DFT results

Formula & Space group & System & Theory & Remark & Result & experiment \\
\hline
intermetallic HfZrZnIn & I4/mmm & - & OFR2 & - & enthalpy of formation -0.27 eV/atom & - \\
CsCl-type AlCo & - & ε$_{biax}$ = +3% in the (111) plane & EAM (force field) & without LO-TO splitting & highest Γ-point phonon frequency 306 cm-1 & - \\
ordered In$_{0.5}$Al$_{0.5}$N & Pmm2 & - & MS1 & - & average volume per atom 12.9 Å³/atom & - \\
HgBa$_{2}$O$_{2}$Br$_{2}$ & C2/m & - & mBEEF & - & average volume per atom 27.6 Å³/atom & - \\
Li2HgTe2 & I4/mmm & - & HSEsol & - & computed band-gap energy 0.84 eV & - \\
intermetallic CoSn$_{2}$ & I4/mcm & - & CHGNet 0.3.0 (machine-learned potential) & - & average volume per atom 18.9 Å³/atom & volume = 18.42 Å³/atom (diffraction) \\
hafnium copper phosphide HfCuP & P$\bar{6}$m2 & - & DFT (r2SCAN) & - & density of states within about 0.2 eV of the Fermi energy 0.090 states/eV per atom; G$_{VRH}$ 90.05 GPa; Hill Young's modulus E$_{H}$ 230.6 GPa; second-order elastic constant C$_{11}$ 304.9 GPa; second-order elastic constant C$_{12}$ 151.9 GPa; second-order elastic constant C$_{13}$ 110.4 GPa & - \\
intermetallic Ir$_{5}$Pt & P4/mmm & - & hybrid DFT (HSE06) & - & density of states within about 0.4 eV of the Fermi energy 0.786 states/eV per atom & - \\
intermetallic Sc$_{2}$RuNi & P4/mmm & under an applied pressure of 20 GPa & hybrid DFT (HSE06) & - & average volume per atom 14.2 Å³/atom & - \\
ordered ScTe$_{0.5}$Se$_{1.5}$ & P$\bar{4}$m2 & - & DFT-PBEsol & - & enthalpy of formation -1.21 eV/atom & - \\
Ti2InGa & P4/mmm & - & WC & - & lowest zone-center optical phonon frequency (negative if imaginary) 104.0 cm-1 & - \\
SnZrS$_{2}$Se$_{2}$ & Imm2 & - & PET-OMAD-S (machine-learned potential) & - & lowest zone-center optical phonon frequency (negative if imaginary) 27.57 cm-1; direction-averaged lattice contribution to the thermal conductivity at room temperature 1.885 W/(m·K); average κ$_{L}$ at room temperature (isotopically pure) 1.895 W/(m·K) & - \\
intermetallic NbMnPt$_{2}$ & I4/mmm & - & SevenNet-l3i5 (machine-learned potential) & not the ground state & second-order elastic constant C$_{44}$ 88.18 GPa; Poisson's ratio (Hill) 0.368; longitudinal wave velocity of the polycrystalline aggregate 4.348 km s⁻¹; isotropic aggregate V$_{S}$ 1.986 km s⁻¹; elastic Debye temperature θ$_{D}$ 267.5 K & - \\
Ga$_{4}$HgAs$_{4}$Se & R3m & - & PET-MAD-S 1.6 (machine-learned potential) & without LO-TO splitting & highest Γ-point phonon frequency 272 cm-1 & - \\
magnesium cadmium mercury telluride MgCdHg$_{4}$Te$_{6}$ & P3m1 & +1.5% biaxial strain in (0001), no Poisson relaxation & DFT (LDA) & - & computed band-gap energy 0.00 eV & - \\
intermetallic Ti$_{6}$MoSn & Pm$\bar{3}$ & - & hybrid DFT (HSE06) & without LO-TO splitting & highest Γ-point phonon frequency 313 cm-1 & - \\